DFT results

At the rev-vdW-DF2 level, SiS2-type beryllium bromide shows a theoretical smallest direct band-gap energy Eg,dir of 5.24 eV.

At the HSE06+D3 level, rubidium chlorate (space group R3m, #160) shows a theoretical smallest direct band-gap energy Eg,dir of 7.01 eV.

At the SCAN level, CsBa2SnS4Cl (space group P21/c) shows a theoretical smallest direct band-gap energy Eg,dir of 3.10 eV.

According to G0W0 from PBE, KY(TeO3)2 (space group Pnma, #62) (based on the r2SCAN crystal structure) has a theoretical smallest direct band-gap energy Eg,dir of 5.06 eV.

According to MS2, chalcopyrite silver gallium telluride has a theoretical smallest direct band-gap energy Eg,dir of 0.57 eV. Measurements on it find a band gap of 1.32 eV (chalcopyrite, direct).

According to HSE06, LiCAF (LiCAF) has a theoretical smallest direct band-gap energy Eg,dir of 10.15 eV. Experimentally, it has an optical gap of 10.7 eV (optical absorption edge).

At the HSEsol level, magnesium thiogallate (space group C2/c, #15) shows a theoretical smallest direct band-gap energy Eg,dir of 3.23 eV.

According to RPBE, wurtzite BeO (space group P63mc) has a theoretical smallest direct band-gap energy Eg,dir of 7.30 eV. Measurements on BeO (P63mc) find a band gap of 10.59 eV (ground-state structure, not zinc-blende; at Γ).

According to DD-r2SCANH with spin-orbit coupling, Sr3Cu2Sc2O5S2 (space group I4/mmm, #139) (based on the r2SCAN crystal structure) has a theoretical smallest direct band-gap energy Eg,dir of 3.74 eV. In experiments on it, the band gap is 3.14 eV (undoped).

At the HSE06 with spin-orbit coupling level, alpha-tellurium dioxide (based on the r2SCAN crystal structure) shows a theoretical smallest direct band-gap energy Eg,dir of 4.11 eV. Experiment gives it a smallest direct gap of 3.79 eV (alpha-TeO2 (paratellurite), powder, diffuse reflectance spectroscopy).

At the r2SCAN level, Cs2Hg3I8 (space group Cm, #8) shows a theoretical smallest direct band-gap energy Eg,dir of 2.07 eV.

At the HSE06 level, NaOsO3 (space group Pnma) shows a theoretical smallest direct band-gap energy Eg,dir of 1.78 eV. When it is measured, the band gap is 0.1 eV (extrapolated to 0 K, by optical conductivity).

At the HSE06 with spin-orbit coupling level, Cs3Sb2I9 (space group P-3m1) (on the r2SCAN+rVV10 structure) shows a theoretical smallest direct band-gap energy Eg,dir of 1.71 eV.

At the HSE06 level, orthorhombic samarium aluminate (remark: 4f levels left out) shows a theoretical smallest direct band-gap energy Eg,dir of 6.37 eV.

According to LDA, Rb3Sb2Br9 (space group P-3m1) has a theoretical smallest direct band-gap energy Eg,dir of 1.57 eV. As measured, it has an optical gap of 2.48 eV.

According to RPBE, antifluorite rubidium oxide has a theoretical smallest direct band-gap energy Eg,dir of 1.73 eV.

At the revPBE level, scheelite-type strontium molybdate shows a theoretical smallest direct band-gap energy Eg,dir of 3.75 eV.

At the rVV10 level, sodium peroxide (space group P-62m, #189) shows a theoretical smallest direct band-gap energy Eg,dir of 2.05 eV.

At the r2SCAN+D4 level, CsCeCdSe3 (space group Cmcm, #63) shows a theoretical smallest direct band-gap energy Eg,dir of 1.10 eV. As measured, CsCeCdSe3 (Cmcm) has a band gap of 2.4 eV (orthorhombic).

At the HSEsol level, BaSm2Ti4O12 (space group Pm, #6) (remark: 4f levels left out) shows a theoretical smallest direct band-gap energy Eg,dir of 3.83 eV.

At the optB88-vdW level, Cd12Ge17B8O58 (space group P-4, #81) shows a theoretical smallest direct band-gap energy Eg,dir of 2.07 eV.

At the HSE06+D3 level, Al2Mo3O12 (space group P21/c) (remark: D3 may have made this false) shows a theoretical smallest direct band-gap energy Eg,dir of 5.53 eV.

At the PBE0 level, perovskite YTiO3 shows a theoretical smallest direct band-gap energy Eg,dir of 2.98 eV. When it is measured, the band gap is 1.0 eV (orthorhombic perovskite, Mott gap).

According to RPBE, sodium metaborate (space group R-3c, #167) has a theoretical smallest direct band-gap energy Eg,dir of 4.11 eV.

According to r2SCAN0, celestine (strontium sulfate) (space group Pnma, #62) has a theoretical smallest direct band-gap energy Eg,dir of 9.54 eV.

At the revTPSS level, cubic potassium niobate shows a theoretical smallest direct band-gap energy Eg,dir of 2.24 eV.

At the r2SCAN0 level, hexagonal InGaO3 (space group P6_3/mmc, #194) (based on the r2SCAN crystal structure) shows a theoretical smallest direct band-gap energy Eg,dir of 4.61 eV. When InGaO3 (β-Ga2O3 type, C2/m) is measured, the band gap is 3.3 eV (approximate).

According to mTASK, copper iron sulfide (space group I-42d, #122) (based on the r2SCAN crystal structure) has a theoretical smallest direct band-gap energy Eg,dir of 1.18 eV. Measurements on CuFeS2 (I-42d) find a smallest direct gap of 0.76 eV (film, spectroscopic ellipsometry).

At the HSE06, corrected for spin-orbit coupling level, russellite bismuth tungstate shows a theoretical smallest direct band-gap energy Eg,dir of 3.56 eV.

According to RPBE, yellow-phase cesium tin iodide (space group Pnma, #62) has a theoretical smallest direct band-gap energy Eg,dir of 2.38 eV.

At the vdW-DF2 level, rutile iron(II) fluoride (space group P4_2/mnm, #136) shows a theoretical smallest direct band-gap energy Eg,dir of 0.58 eV.

According to B3LYP, Na2MnGe2Se6 (space group I4/mcm) (on the r2SCAN+rVV10 structure) has a theoretical smallest direct band-gap energy Eg,dir of 2.66 eV.